Within HSE03, rocksalt CdS is found to have a calculated smallest direct gap of 2.771 eV. When CdS (P63mc) is measured, the band gap is 2.58 eV (at 1.3 K).